DFT results

compound	space group	system	functional	remark	result	measured
K2TlAsCl6	R3	+1.6% biaxial strain in the (11-20) plane	HSE	doubtful: the cells may differ in a second way, such as a distortion that only some of them made, so their differences needn't come from the stated change	calculated E$_{gap}$ 3.22 eV	-
Ti8In	I4/mmm	-	PET-OMat-S (machine-learned potential)	without LO-TO splitting	highest optical phonon frequency at Γ 256 1/cm	-
PtPbBiO6	P312	-	GGA-PBEsol	-	ΔE$_{f}$ -0.83 eV atom⁻¹	-
CoGa$_{2}$Se$_{4}$	I$\bar{4}$2m	-	PBEsol0	-	maximum site-projected spin moment 2.542 Bohr magnetons	-
Sc$_{2}$ZrN$_{3}$	Immm	-1% axial strain in the [010] direction	MN15-L	-	average DOS within approximately ±0.2 eV of the Fermi level 0.175 states/eV per atom	-
Ba$_{3}$Ti$_{2}$S$_{6}$	I4/mmm	-0.5% (001) biaxial strain	HSE	doubtful	average volume per atom 25.1 Å3/atom	-
K$_{5}$H$_{4}$I	Immm	-	PET-MAD-S 1.6+D3(BJ) (machine-learned potential)	-	average volume per atom 27.7 Å3/atom	-
BeO	F-43m	-1.5% biaxial strain in the (001) plane	GGA-PBEsol	-	static k value 6.9	unstrained BeO (P63mc): static permittivity = 6.7 (at 1 GHz)
Cu$_{4}$Sn	I4/m	-1.6% (001) biaxial strain	HSE	-	softest optical mode frequency at q = 0 (negative if unstable) 101.4 1/cm	-
Co$_{4}$Pd	Immm	-	GGA-PBEsol	-	average DOS within approximately ±0.2 eV of the Fermi level 1.069 states/eV per atom; spin polarisation near the Fermi level -72.32 %; polycrystalline shear modulus in the Voigt-Reuss-Hill approximation 102.3 GPa; Young's modulus (Voigt–Reuss–Hill average) 266.5 GPa; maximum site-projected spin moment 1.779 Bohr magnetons; Poisson's ratio (Hill) 0.303	-
TiTaW2	Pmmm	-	SevenNet-l3i5 (machine-learned potential)	-	polycrystalline shear modulus in the Voigt-Reuss-Hill approximation 47.70 GPa; Young's modulus (Voigt–Reuss–Hill average) 133.2 GPa; Poisson's ratio (Hill) 0.397; speed of sound (longitudinal, polycrystalline) 4.331 km s⁻¹; transverse sound velocity v$_{t}$ of the polycrystalline aggregate 1.791 km s⁻¹; elastic Debye temperature θ$_{D}$ 236.3 K	-
Ti$_{2}$AgH$_{2}$	I4/mmm	-	HSE	-	average volume per atom 11.0 Å3/atom	-
HfSeH$_{2}$	Pmn2$_{1}$	-1% axial strain in the [100] direction	GGA-PBEsol	without LO-TO splitting	highest optical phonon frequency at Γ 1437 1/cm	-
In$_{3}$GaP$_{3}$As	Pm	at 2 gigapascals	GGA-PBEsol	without LO-TO splitting	highest optical phonon frequency at Γ 357 1/cm	-
ordered Mg$_{0.5}$Hg$_{0.5}$Te	Pmn2$_{1}$	at 1 gigapascals	r2SCAN+SOC	-	average volume per atom 33.6 Å3/atom	-
HfPd$_{5}$	Cmmm	-	GGA-PBEsol	-	average volume per atom 15.2 Å3/atom	-
LiZnSbO$_{4}$	I$\bar{4}$	-	r2SCANh	-	calculated direct gap E$_{g}$,dir 3.430 eV	-
CaCu$_{4}$Sn	F$\bar{4}$3m	-	HSE	-	polycrystalline shear modulus in the Voigt-Reuss-Hill approximation 48.82 GPa; Young's modulus (Voigt–Reuss–Hill average) 122.9 GPa; elastic stiffness coefficient c$_{11}$ 136.8 GPa; elastic stiffness coefficient c$_{12}$ 58.98 GPa; elastic stiffness coefficient c$_{44}$ 56.81 GPa; Poisson's ratio (Hill) 0.259	-
Ti2TaSi3	Pmmm	-	HSE12s	-	average volume per atom 14.6 Å3/atom	-
palladium tetrafluoride	Fdd2	+0.8% (001) biaxial strain	GGA-PBEsol	-	strain-induced change in total energy 0.440 meV/atom; half-trace of the in-plane stress tensor (compression negative) 0.711 GPa	-
Cs$_{4}$BeAs$_{2}$	R$\bar{3}$m	-	r²SCAN	-	ΔE$_{f}$ -0.57 eV atom⁻¹	-
zirconium dialuminide	P6/mmm	-	HISS	doubtful	Fermi velocity averaged over the Fermi surface 8.042 10⁵ m/s	-
Y6C3Se2S	C2/m	+1.5% biaxial strain in the (001) plane	PET-MAD-S 1.6 (machine-learned potential)	-	average volume per atom 20.3 Å3/atom	-
BeZnCd$_{4}$Se$_{6}$	Cm	cell parameters taken from BeZnCd$_{4}$S$_{6}$	r²SCAN	without LO-TO splitting	highest optical phonon frequency at Γ 569 1/cm	-
Sr$_{2}$Cd$_{2}$SiGe	P4mm	-	optPBE-vdW	-	average volume per atom 26.7 Å3/atom	-
ZnCd$_{4}$SSe$_{4}$	Imm2	-	GGA-PBEsol	-	average volume per atom 26.2 Å3/atom	-
TiIn	P4/mmm	cell parameters taken from MnIn	GGA-PBEsol	-	softest optical mode frequency at q = 0 (negative if unstable) 225.7 1/cm	-
3R-LaCuO$_{2}$	-	-	r²SCAN	-	average ε$_{∞}$ 4.569; directionally averaged long-wavelength refractive index 2.138; birefringence (n$_{e}$ − n$_{o}$) -0.137	-
SnCu	R$\bar{3}$m	-	HSE	-	average DOS within approximately ±0.2 eV of the Fermi level 0.302 states/eV per atom	-
ScPdP	F-43m	-	MS2	-	ΔE$_{f}$ -0.97 eV atom⁻¹	-
BaPdInGa	R3m	-	N12	without LO-TO splitting	highest optical phonon frequency at Γ 174 1/cm	-
delafossite silver indium oxide	R$\bar{3}$m	-	BLYP	-	average volume per atom 16.0 Å3/atom	volume = 14.63 Å³/atom (diffraction)